DFT results

Formula & Space group & Case & Method & Remark & Result \\
\hline
Sc3Co2Ga9 & Immm & - & r2SCAN & - & maximum local magnetic moment 0.96 Bohr magnetons; saturation magnetization 0.00 T; abs(P(E_F)) 0.00 %; ferromagnetic stabilization energy relative to the lowest competing magnetic order -24 meV per magnetic atom \\
MgHg4Te5 & I-4 & - & HSE06+D3 & - & net spin moment 0.0 μ_B/atom \\
AgCu3Rh4(SO4)8 & C2/m & - & HSE06 & - & volume 13 A^3/atom \\
Heusler MgNi2In & - & - & PBEsol & - & volume 14 A^3/atom \\
AgIn3As2Te2 & C2 & (101) surface plane & HSE06, as a correction to r2SCAN+rVV10 & - & ionisation potential at the HSE06 level 5.16 eV; HSE06 electron affinity of the most stable surface 4.50 eV \\
Cd2AuGaTe2S2 & Cm & - & r2SCAN+rVV10 & - & calculated density 5.83 g/cm3; energy above the convex hull of competing phases 195 meV/atom; cohesive energy E_c 2.96 eV atom⁻¹ \\
MgZn2P2 & P-3m1 & (10-10) surface plane & r2SCAN+rVV10 & - & E_surf 0.9 J m-2 \\
Au2CdSn & P21/m & - & r2SCAN & - & compression modulus 81 GPa \\
CaZnO2 & Pnma & - & r2SCAN+rVV10 & - & net spin moment 0.0 μ_B/atom \\
α-La2S3 & - & (013) surface plane & r2SCAN & - & E_surf 0.6 J m-2 \\
Mo5B3 & I4/mcm & interstitial S (S(i)) & r2SCAN & with the framework broken & binding energy (BE) of one additional S atom -4.18 eV \\
Ca3Se2Cl2 & R-3m & - & PBEsol ΔSCF, scaled to measurement & - & est. first 4f-to-5d transition energy of Ce(III) in absorption 2.88 eV \\
Cu4ZrS4 & I-42m & - & the study of doping limits (r2SCAN+rVV10, against HSE06's band edges) & - & n-type doping limit below the conduction band minimum 1.36 eV; Fermi-level limit for hole doping, measured upward from the top of the valence band 0.78 eV \\
Ni3Si2 & Cmcm & interstitial N (N(i)) & PBEsol & - & binding energy (BE) of one additional N atom -1.38 eV; effective volume of one added nitrogen atom 6.2 Å³; change in total magnetization of the cell upon insertion of one N atom 0.00 Bohr magnetons \\
Cd3BeS4 & I-42m & - & HSE06 & - & hole Fermi surface complexity factor (HSE06) 1.1; HSE06 hole effective mass along the lightest direction 0.93 m_0; maximum effective mass of holes over all directions with the HSE06 hybrid functional 0.97 m_0; min[E_VB1(k) − E_VB2(k)] for the top two valence bands near the VBM (HSE06) 0.04 eV; assured N_v*K* for holes (HSE06) 1.1; assured hole density-of-states effective mass (HSE06) 1.01 m_0 \\
ZrFe2SiC & Cmcm & (110) surface plane & r2SCAN & - & workfunction 3.5 eV \\
ZnGaAlO4 & Imma & - & HSE06 & - & calculated bandgap 5.1 eV \\
MnPtBe2 & Fm-3m & - & r2SCAN & - & calculated density 10.08 g/cm3; energy above the convex hull of competing phases 4 meV/atom; cohesive energy E_c 4.70 eV atom⁻¹; density of states at the Fermi energy 0.27 per eV per atom \\
SrZrP2 & R-3m & - & r2SCAN & - & volume 23 A^3/atom \\
K2Ag4In3 & C2/m & (310) surface plane & r2SCAN & - & workfunction 2.8 eV \\
Ga8Nb7PO32 & Cm & - & r2SCANh & - & calculated electronic band gap E_g with SOC included 4.63 eV; calculated density 5.02 g/cm3; energy above the convex hull of competing phases 64 meV/atom \\
La16FeCu15Sb32 & I-42m & - & r2SCAN+rVV10 & - & calculated density 7.46 g/cm3; energy above the convex hull of competing phases 7 meV/atom; cohesive energy E_c 4.33 eV atom⁻¹; density of states at the Fermi energy 0.26 per eV per atom \\
Ag2HgSnTeS3 & Cm & (010) surface plane & r2SCAN+rVV10 & - & E_surf 0.5 J m-2 \\
CaAl2H8 & P21/c & - & HSE06 & - & net spin moment 0.0 μ_B/atom \\